First-principles data

cubic PTO (space group Pm3̄m), started as Pmmm; HSE (remark: doubtful: it includes the strain energy of another functional's geometry); energy per atom referenced to the Pm3̄m structure: 0.01 meV/atom
NaLiTe (space group P4/nmm); r²SCAN; bulk modulus K: 25 GPa
Be₄MnZn (space group F4̄3m); GGA-PBE; ρ: 4.547 g cm⁻³; ⟨d_NN⟩: 2.266 angstrom; unit-cell parameter a: 6.113 angstrom; average Mn-site bond length (16 nearest neighbors): 2.560 angstrom
BaSrRu₂O₆ (space group Imm2); GGA-PBEsol; average DOS within approximately ±0.2 eV of the Fermi level: 0.508 states/eV per atom; spin polarisation in the vicinity of the Fermi level: -11.16 %; largest local spin magnetic moment μ_spin: 1.140 μ_B
rock-salt AgCl (space group Fm-3m); GGA-PBE; average volume per atom: 22.0 Å^3/atom [measured: volume 21.33 Å³/atom (diffraction)]
Sc2O2Te (space group I4/mmm), -2% uniaxial strain along [001]; PET-OMAD-S (machine-learned potential); average volume per atom: 15.3 Å^3/atom
MgGaInO₄ (space group Imma); LDA (remark: doubtful: it includes the strain energy of another functional's geometry); formation energy per atom: -2.30 eV/atom
Cs2SnF6 (space group Fm-3m); LDA; formation energy per atom: -2.96 eV/atom